Computed values

Calculations on hcp magnesium (+2.25% uniaxial strain along [11-20]) with LAK yield a mean density of states in a window of roughly ±0.2 eV centred on EF of 0.350 states/eV per atom and an applied uniaxial stress (σ > 0 for tension) of 0.192 GPa.

Calculations on Co1 Pd1 (R-3m) (+0.75% biaxial strain in the (10-10) plane) with DFT (PBE) yield a mean density of states in a window of roughly ±0.2 eV centred on EF of 1.190 states/eV per atom, an average electron speed at the Fermi level of 3.344 10⁵ m/s, a near-EF spin polarization of -75.86 %, a highest spin magnetic moment among all atomic sites of 1.940 Bohr magnetons, an E_strained − E_unstrained of 1.478 meV per atom and a ⟨σ∥⟩ (tension positive) of 2.250 GPa. Measurements on unstrained Co1 Pd1 (alloy, Fm-3m) find an ordered moment of 2 μB (for Co, neutron diffuse scattering).